First-principles data

## CdHg2ZnS4 (cadmium mercury zinc sulfide) [Cm, No. 8], applied [010]–[100] shear of +4.5%
LDA+U results
remark: doubtful: the gap is so narrow that the bands may be crossed or inverted
theoretical E_g (direct): 0.117 eV

## AuAlAsI [R3m]
GGA-PBE results
reciprocal of the direction-averaged inverse hole effective mass: 0.243 m_e

## Sr2NbTiO6 (strontium niobium titanium oxide) [P4/mmm, No. 123], at 16 GPa
GGA-PBEsol results
volume strain ε_V: -7.082 %

## ordered TiGe0.25Si1.75 [C2, No. 5], +2% strain applied along the [001] axis
r²SCAN results
strain energy per atom: 4.502 meV per atom
tension-positive uniaxial stress: 5.342 GPa

## hexagonal diamond Si [P63/mmc]
GFN1-xTB (tight binding) results
average volume per atom: 22 Å3/atom
experimental value: Si (Fd-3m): volume = 20.02 Å³/atom (diffraction)

## AlC2GeTi4 [P-6m2, No. 187], under biaxial strain of +1.2% in the (0001) plane
GGA-PBE results
average volume per atom: 14 Å3/atom

## LaY5O9 (lanthanum yttrium oxide) [Cm, No. 8], under biaxial strain of +1.6% in the (001) plane
GGA-PBE results
longest center-to-vertex distance in the La coordination polyhedron: 2.855 Å
out-of-plane strain ε_⊥ for the (001) orientation: -0.979 %

## Sm3Mn4Sn4 intermetallic [Immm, No. 71]
GGA-PBE results
unit cell dimension a: 4.589 Å
length of lattice vector b: 7.359 Å
c-axis lattice parameter: 14.80 Å